Computed values

compound	symmetry	system	functional	remark	result	lab value
La2FeIr4Ge3	P-4m2	-	GGA-PBEsol	not the ground state	formation energy -0.68 eV per atom	-
Mg4HgO5	C2/m	-	AM05	-	calculated smallest direct gap 2.095 eV	-
Mn2Fe9Co	P-6m2	-	PET-OMat-S (machine-learned potential)	-	elastic stiffness coefficient c44 108.9 GPa; ν_VRH 0.202; polycrystalline longitudinal elastic wave velocity vl 6.137 km/s; vt (polycrystal) 3.752 km/s; Debye characteristic temperature from elastic data 567.9 K	-
GeTiO3	Pm-3m	-	GGA-PBEsol	-	frequency of the lowest Γ-point optical mode (negative values denote imaginary frequencies) -243.3 cm-1; strong-absorption onset (α = 10 μm⁻¹) 2.752 eV; spectral reflectance at 589 nm 32.11 %; index of refraction n for 589 nm light 3.614; k at 589 nm 0.065; index of refraction n for 193 nm light 1.391	-
Ti2WGa2	P4/mbm	-	PET-OMat-S (machine-learned potential)	-	volume 15.9 A^3/atom	-
HfCrRuAl	F-43m	biaxial ε∥ = +1.6%, (111) plane	r²SCAN	-	volume 15.8 A^3/atom	-
Zr5Ru4Co	P4/mmm	under an applied pressure of 3 GPa	LDA	doubtful	mean density of states in a window of roughly ±0.2 eV centred on EF 0.487 states/eV per atom	-
Co2SiGe	P21	-	r²SCAN	-	mass density 8.064 g cm⁻³; average nearest-neighbor distance 2.319 Å; lattice parameter a 4.477 Å; lattice parameter b 4.478 Å; cell parameter along the c axis 4.490 Å; lattice angle β of the conventional cell 90.57 deg	-
Sn3GeO8	Pmmm	-	GGA-PBEsol	-	volume 11.5 A^3/atom	-
Cd5Be3S7Te	Cm	-3% [010] uniaxial strain, lateral dimensions fixed	GGA-PBEsol	-	mh* (harmonic average over directions) 0.510 m_e; elastic strain energy 6.398 meV per atom; uniaxial stress σ (positive in tension) -3.024 GPa	-
LaMnNP	P4/nmm	-	HSE	-	net spin moment 0.47 μB/atom	-
C6H6N2OTe2	P21	-	HSE06+D3(BJ)	doubtful	electron effective mass 7.04 m_e	-
Co3PtAl2	Cm	-	HSE	-	net spin moment 0.93 μB/atom	-
Ta3CrAl2C2	P3m1	-	HISS	without LO-TO splitting	highest-frequency Γ mode without LO–TO splitting 722 cm-1	-
VPd3	P63/mmc	+1.5% biaxial strain in the (0001) plane	SevenNet-0 (machine-learned potential)	-	volume 15.0 A^3/atom	unstrained VPd3 (I4/mmm): volume 14.34 Å³/atom (diffraction)
MoPd2Ag	P4/mmm	under an applied pressure of 16 GPa	HSE	-	volume 14.8 A^3/atom	-